In experiments on unstrained Fe3O4 (Fd-3m), the ordered moment is 3.7 μB (powder, for Fe, 298 K, B (octahedral) site, room temperature uncertain). HSE predicts that magnetite (ferroferric oxide) (+2% uniaxial strain along [110]) has a highest spin magnetic moment among all atomic sites of 4.036 μ_B. GGA-PBEsol predicts that CsK2Cr3Te6 (C2/m) (spins alternating (001) planes) has a highest spin magnetic moment among all atomic sites of 2.870 μ_B and an E − E(FM start) of -0.59 meV per Cr atom. GGA-PBEsol predicts that Sm2NiSnO6 (samarium nickel tin oxide) (P4/mmm, #123) (remark: doubtful) has a highest spin magnetic moment among all atomic sites of 5.260 μ_B. In the lab, unstrained NiMoO4 (C2/m) shows an ordered moment of 1.62 μB (for Ni, 1.5 K, neutron powder diffraction). r²SCAN gives wolframite-type NiMoO4 (P2/c) (-3% biaxial strain in the (001) plane, other dimensions held) a highest spin magnetic moment among all atomic sites of 1.593 μ_B, an energy relative to the unstrained structure of 25.37 meV atom⁻¹ and an average in-plane stress (σ_xx + σ_yy)/2 (tensile > 0) of -13.30 GPa. HSE gives Ba2NiGe2O7 (P-421m, #113) a highest spin magnetic moment among all atomic sites of 1.734 μ_B. r²SCAN gives 2H-VTe2 (P63/mmc) a highest spin magnetic moment among all atomic sites of 1.232 μ_B. HSE12s predicts that H4MnO2F2 (C2/m, #12) has a highest spin magnetic moment among all atomic sites of 4.672 μ_B and a median of the energy distribution of optical transitions of 17.40 eV. When unstrained KMnF3 (Pnma) is measured, the ordered moment is 4.8 μB (for Mn, 10 K, neutron powder diffraction). PBEsol+U predicts that tetragonal perovskite potassium manganese fluoride (I4/mcm, #140) (+3% uniaxial strain along [001]) (remark: not the ground state) has a highest spin magnetic moment among all atomic sites of 4.675 μ_B. MS-PBEl gives VAu2 (Cmcm) a highest spin magnetic moment among all atomic sites of 2.030 μ_B. r2SCAN+rVV10 gives Ba2VO3H (Immm, #71) (at 12 GPa) (remark: doubtful: the result may have an error that comes from the set-up or the analysis) a highest spin magnetic moment among all atomic sites of 1.391 μ_B. r²SCAN predicts that La3V2O7 (I4/mmm) (remark: not the ground state; doubtful: differences from other cells or methods may come from unequal k-meshes, smearings or other settings) has a highest spin magnetic moment among all atomic sites of 1.743 μ_B. r²SCAN predicts that CrGaF6 (P3) has a highest spin magnetic moment among all atomic sites of 2.855 μ_B and an energy difference ΔE with respect to the R-3 ordered configuration of -0.350 meV atom⁻¹.